According to r2SCAN meta-GGA, Pd3ZnO6 [Cmmm] (-1.5% uniaxial strain along [010], other dimensions held) has a photon energy at which the absorption coefficient reaches 10 μm⁻¹ of 1.537 eV, a reflectance (589 nm) of 44.88 %, a real part of the complex refractive index at 589 nm of 4.129, an extinction coefficient k at 589 nm of 1.912, a real part of the complex refractive index at 193 nm of 1.514 and an extinction coefficient k at 193 nm of 1.570.

At the r2SCAN meta-GGA level, Ag1 La1 Pb1 Se3 [#11] (on the lattice of BaLaAgSe3) shows a photon energy at which the absorption coefficient reaches 10 μm⁻¹ of 2.349 eV, a reflectance (589 nm) of 31.40 %, a real part of the complex refractive index at 589 nm of 3.531, an extinction coefficient k at 589 nm of 0.243, a real part of the complex refractive index at 193 nm of 1.377 and an extinction coefficient k at 193 nm of 1.752.

According to B3LYP, Ruddlesden-Popper dibarium stannate (at 3 GPa) has a photon energy at which the absorption coefficient reaches 10 μm⁻¹ of 5.697 eV, a reflectance (589 nm) of 10.06 %, a real part of the complex refractive index at 589 nm of 1.929, an extinction coefficient k at 589 nm of 0.000, a real part of the complex refractive index at 193 nm of 2.401 and an extinction coefficient k at 193 nm of 0.306.

According to sX-LDA, Ag3PO4 [P-43n] (-0.8% uniaxial strain along [001]) has a photon energy at which the absorption coefficient reaches 10 μm⁻¹ of 4.958 eV, a reflectance (589 nm) of 10.21 %, a real part of the complex refractive index at 589 nm of 1.938, an extinction coefficient k at 589 nm of 0.021, a real part of the complex refractive index at 193 nm of 2.329 and an extinction coefficient k at 193 nm of 0.480. As measured, unstrained Ag3PO4 (P-43n) has a refractive index of 1.975 (powder, at 589 nm, grain immersion in index oils).